DFT results

[PBE] chalcopyrite AGSe: lattice parameter a = 6.052 Å, cell parameter along the c axis = 11.28 Å [lab value: a = 5.97 Å (chalcopyrite, X-ray diffraction)]
[PBEsol] MgZnSSe in P3m1: lattice parameter a = 4.003 Å, cell parameter along the c axis = 6.499 Å, density = 3.696 g/cm3, average nearest-neighbor distance ⟨dNN⟩ = 2.384 Å, average distance between Zn and its 4 nearest neighbours = 2.422 Å
[PBEsol] In4AlP3Sb2 in Cm, Te substituting for Sb (next to 3 Al and 1 In), 1 in 6: lattice parameter a = 7.477 Å, b-axis lattice constant = 4.297 Å, cell parameter along the c axis = 17.70 Å, average distance from the dopant site to its 4 nearest neighbors = 2.799 Å, ΔV_atom/V_atom = 1.177 %
[PBE] zinc telluride in R3m, No. 160, under +2% of biaxial strain in the (111) plane: lattice parameter a = 4.458 Å, cell parameter along the c axis = 10.54 Å
[PBE] GeCrTe3, V substituting for Cr in a sheet, 1 in 6: lattice parameter a = 6.908 Å, thickness excluding van der Waals radii = 3.457 Å, average distance from the dopant site to its 6 nearest neighbors = 2.799 Å, relative change in area per atom = 0.240 %
[PBEsol] PbSn3O4, sheet: lattice parameter a = 5.404 Å, thickness excluding van der Waals radii = 2.450 Å
[PBEsol] Ge5Si3Sn2 in Cm, No. 8, gallium replacing silicon (site 3 of 3), 1 in 9: lattice parameter a = 7.064 Å, b-axis lattice constant = 4.083 Å, cell parameter along the c axis = 16.93 Å, average distance from the dopant site to its 4 nearest neighbors = 2.474 Å, ΔV_atom/V_atom = -0.052 %
[PBEsol] Ni2In3 in P-3m1: lattice parameter a = 4.352 Å, cell parameter along the c axis = 5.285 Å [lab value: a = 4.39 Å (experimental value quoted from a crystallographic compilation)]
[PBEsol] Cd2MgO4Zn in P3m1, No. 156, antimony replacing cadmium (site 1 of 2), 1 in 8: lattice parameter a = 3.375 Å, cell parameter along the c axis = 11.43 Å, average distance from the dopant site to its 4 nearest neighbors = 2.137 Å, ΔV_atom/V_atom = 0.790 %
[PBEsol] Al3GaN4 in Pm-3m: lattice parameter a = 4.095 Å
[PBE] fcc technetium: lattice parameter a = 3.869 Å, density = 11.22 g/cm3, average nearest-neighbor distance ⟨dNN⟩ = 2.736 Å, shortest nearest-neighbor distance = 2.736 Å [lab value: Tc (P63/mmc): density 11.5 g/cm³ (at STP)]
[PBEsol] Cd3SSeTe in Cm: lattice parameter a = 14.39 Å, b-axis lattice constant = 4.343 Å, cell parameter along the c axis = 6.115 Å, density = 5.526 g/cm3, average nearest-neighbor distance ⟨dNN⟩ = 2.595 Å, angle between the a and c axes of the conventional cell = 115.1 °